DFT results

InGaPAs (No. 160), +1% isotropic strain within the (0001) plane / PBEsol (remark: without LO-TO splitting) / highest zone-center phonon: 313 cm-1
IrMnS$_{4}$ (No. 14) / MACE-MPA-0 (machine-learned potential) (remark: without LO-TO splitting) / highest zone-center phonon: 377 cm-1
ordered Ga$_{0.2}$Al$_{0.8}$As (No. 44) / PBE (remark: without LO-TO splitting) / highest zone-center phonon: 356 cm-1
B20 CoSi, (001) in-plane biaxial strain of -4.5%, no out-of-plane cell relaxation / PBEsol (remark: without LO-TO splitting) / highest zone-center phonon: 527 cm-1 [observed: unstrained CoSi (P213): highest zone-centre phonon 420 cm⁻¹ (single crystal, infrared reflectivity)]
MgGeN$_{2}$ (No. 160) / PET-OMAD-S+D3(BJ) (machine-learned potential) (remark: without LO-TO splitting) / highest zone-center phonon: 826 cm-1
LiTaO$_{3}$ (No. 38) / PBE (remark: without LO-TO splitting) / highest zone-center phonon: 679 cm-1
Ba2MnReSb4 (I-4m2) / SevenNet-0 (machine-learned potential) (remark: without LO-TO splitting) / highest zone-center phonon: 174 cm-1
rock-salt ZrN (No. 225) / PBE (remark: without LO-TO splitting) / highest zone-center phonon: 477 cm-1
HfTi$_{2}$V$_{2}$N$_{5}$ (No. 166) / GFN1-xTB (tight binding) (remark: doubtful: it relaxed to a cell whose proportions differ from the given one's by over 8%; without LO-TO splitting) / highest zone-center phonon: 495 cm-1
Ge2SnTiO6 (P4/mmm) / SevenNet-l3i5 (machine-learned potential) (remark: without LO-TO splitting) / highest zone-center phonon: 867 cm-1
Ti$_{4}$CoIr$_{3}$Sb$_{4}$ (No. 215) / PBEsol (remark: without LO-TO splitting) / highest zone-center phonon: 292 cm-1
Zn$_{3}$InScO$_{6}$ (No. 160) / MACE-MPA-0 (machine-learned potential) (remark: without LO-TO splitting) / highest zone-center phonon: 609 cm-1